First-principles data

Within LDA, tetragonal TaRu [P4/nmm, tetragonal] is found to have a density of states within about 0.2 eV of the Fermi level of 0.889 states/eV per atom and a mean Fermi velocity of 3.202 10⁵ m/s.

Within PET-OMat-S (machine-learned potential), Al4PAs3 [Pmm2] is found to have a formation energy of -0.5 eV/atom.

rhombohedral Ga₂AlAs₂Sb₅ [R3m, rhombohedral] was studied in SCAN+rVV10, where its calculated band gap equals 0.0 eV.

tetragonal TiVW₆ [P4/mmm, tetragonal] was studied in HISS+SOC (remark: doubtful: the average over energy may be far from the value at the Fermi level itself, and can even change the other way), where its density of states within about 0.2 eV of the Fermi level equals 0.505 states/eV per atom.

ScAlTa2O8 [Imm2] was studied in r2SCAN, where its calculated smallest direct gap equals 3.332 eV.

tetragonal Sr₄Ir₄AlCdSi₂ [I4mm, tetragonal] was studied in PET-OMat-S (machine-learned potential), where its lowest optical phonon at the zone centre (negative if imaginary) equals 65.47 cm⁻¹.

Within PBEsol, rhombohedral ordered Ga₀.₅In₀.₅S [R3m, rhombohedral] is found to have a bulk modulus of 48 GPa.

Li2GaAlO4 [I-4] was studied in AFQMC, where its cohesive energy equals 5.214 eV/atom.

Within r2SCAN, tetragonal Cs₂GaCl₅ [I4mm, tetragonal] is found to have a density of 3.065 g/cm³, a mean distance to the nearest neighbour of 2.620 Å, a lattice constant a of 7.555 Å, a lattice constant c of 9.736 Å and a mean distance from the Ga site to its 5 nearest neighbours of 2.309 Å.

Within PBEsol, tetragonal AgB [I4/mmm, tetragonal] is found to have a volume of 14 Å³/atom.

dehydroxylated pyrophyllite (Al₂Si₄O₁₁) [P1̄, triclinic] (+1.5% [010] uniaxial strain) was studied in HSE06+D3(BJ), where its lowest optical phonon at the zone centre (negative if imaginary) equals 93.20 cm⁻¹.

Within r2SCAN, monoclinic Ca₆Te₂S₃Se [C2, monoclinic] is found to have a formation energy of -2.2 eV/atom.

Within HSE06, ramsdellite-type titania (pressurized to 5 GPa) is found to have a calculated band gap of 4.2 eV. As measured, TiO2 (anatase, I41/amd) at ambient pressure has a band gap of 3.3 eV (powder, UV-vis diffuse reflectance).

Within HSE06, orthorhombic La₃SbAs₂ [Immm, orthorhombic] is found to have a lowest optical phonon at the zone centre (negative if imaginary) of 77.00 cm⁻¹.

tetragonal Al₂S₂Te [I4₁md, tetragonal] was studied in r2SCAN, where its formation energy equals -1.0 eV/atom.

Within HSE06, monoclinic CoAgTe₄ [P2/m, monoclinic] is found to have a formation energy of -0.1 eV/atom.